First-principles data

* rhombohedral Ag3F7Ge in R3m: HSE06 (remark: doubtful: it includes the strain energy of another functional's geometry) formation energy -1.67 eV per atom
* Co3GaAl2 in I4/mmm, I4/mmm order with 67% unlike pairs: r2SCAN formation energy -0.45 eV per atom
* trigonal O6SbSrTa in P312: LDA (remark: doubtful: it includes the strain energy of another functional's geometry) formation energy -2.74 eV per atom
* orthorhombic Cd2Hg2S2SeTe in Amm2: PBEsol formation energy -0.33 eV per atom
* δ′-NTi2: SevenNet-l3i5 (machine-learned potential) formation energy -1.36 eV per atom; vs measured: NTi2 (P42/mnm): formation enthalpy -397.4 kJ/mol (handbook value quoted as experimental)
* orthorhombic Cd2LuPt in Cmcm: AM05 (remark: doubtful: it includes the strain energy of another functional's geometry) formation energy -0.57 eV per atom
* NbIrCo in P63/mmc: AM05 formation energy -0.39 eV per atom
* Rb2CdPbTe4 in I-42m: PBEsol formation energy -0.54 eV per atom
* orthorhombic HgSeSnTe in Amm2: HSE06 (remark: doubtful: it includes the strain energy of another functional's geometry) formation energy -0.13 eV per atom
* SnMo3S2Se6 in P3m1: MACE-MPA-0 (machine-learned potential) (remark: doubtful: it includes the strain energy of another functional's geometry) formation energy -0.46 eV per atom
* monoclinic Co2Hf3Ta2 in C2/m: SevenNet-0 (machine-learned potential) formation energy -0.19 eV per atom
* orthorhombic Al6Cu2Nb in Fmmm: PBEsol formation energy -0.17 eV per atom
* rhombohedral Ge2O7Pb3 in R-3c: PBEsol formation energy -1.46 eV per atom
* monoclinic PdS2SnTe in C2/m: rev-vdW-DF2 formation energy -0.34 eV per atom
* monoclinic S4Sc4Si in Cc: r2SCAN formation energy -1.59 eV per atom
* orthorhombic B4NbZr2 in Immm: PBEsol formation energy -0.84 eV per atom
* tetragonal Li2O in I41/amd: r2SCAN formation energy -1.69 eV per atom; vs measured: Li2O (fluorite type, Fm-3m): formation enthalpy -142.4 kcal/mol, or -2.058 eV/atom (298 K)
* trigonal Ba3O9PbSn2 in P-3m1: optPBE-vdW (remark: doubtful: it includes the strain energy of another functional's geometry) formation energy -2.23 eV per atom
* WIr5Al4 in P4/mmm: r2SCAN formation energy -0.87 eV per atom
* Al4NAs3 in Amm2: PBEsol formation energy -0.43 eV per atom
* cubic CS2 in Pa-3: PET-OMAD-S (machine-learned potential) (remark: doubtful: it includes the strain energy of another functional's geometry) formation energy 1.59 eV per atom
* monoclinic Cd2Cu2MgO5 in Cm: PBEsol (remark: not the ground state) formation energy -1.08 eV per atom
* orthorhombic BeMg3SeTe3 in Amm2: PBEsol formation energy -0.77 eV per atom
* HfTiRuNi in P4mm: TM formation energy -0.54 eV per atom
* CoNi2Ga3 in P4/mmm: LAK (remark: doubtful: it includes the strain energy of another functional's geometry) formation energy -0.19 eV per atom
* tetragonal As3FeLa2Rh4 in P-4m2: revTPSS (remark: doubtful: it includes the strain energy of another functional's geometry) formation energy -0.84 eV per atom
* tetragonal Br2Cl4Na2Te in I4/mmm: PET-OMAD-S (machine-learned potential) formation energy -1.04 eV per atom
* orthorhombic FeGePb in Pbcm: rSCAN (remark: doubtful: it includes the strain energy of another functional's geometry) formation energy 0.25 eV per atom
* Sr2CoPd3Ge4 in P-4m2: r2SCAN formation energy -0.60 eV per atom
* tetragonal Al4InPSb4 in I-4: SevenNet-l3i5 (machine-learned potential) formation energy -0.22 eV per atom
* trigonal BaFeO6Os in P-31m: r2SCAN (remark: doubtful: it includes the strain energy of another functional's geometry) formation energy -1.63 eV per atom
* monoclinic BiSb3Te6 in C2/c: PBEsol formation energy -0.02 eV per atom